CaPdBN [P4/nmm], +2% biaxial strain in the (110) plane by r²SCAN => volume 13.9 Å³/atom
ordered AlP0.25As0.25Sb0.5 [Cm], under uniaxial strain of +3% in the [001] direction by MACE-MPA-0 (machine-learned potential) => volume 25.8 Å³/atom
TiAu2 [I4/mmm] by r²SCAN => volume 17.0 Å³/atom; vs expt.: volume 16.74 Å³/atom (diffraction)
NaCl-type strontia, under biaxial strain of +1% in the (110) plane by PBEsol => volume 17.0 Å³/atom; vs expt.: unstrained SrO (Fm-3m): volume 17.18 Å³/atom (diffraction)
PbNb2S6 [P-31m] by HSE06 => volume 24.1 Å³/atom
Sc4IrCu3 [P4/mmm] by PBEsol => volume 16.4 Å³/atom
InAl2 [P-3m1] by WC => volume 19.8 Å³/atom
Zr3Nb3Ir2 [Pmm2] by HISS => volume 18.1 Å³/atom
TiVRh [P2/c] by PET-OMAD-S (machine-learned potential) => volume 14.0 Å³/atom
Fe11Si [Cmmm] by SevenNet-0 (machine-learned potential) => volume 11.6 Å³/atom
LiY2RuO6 [C2/m], at 20 GPa by HSE06 => volume 9.9 Å³/atom
V3Cr4 [R-3], at 5 GPa by PBEsol => volume 11.6 Å³/atom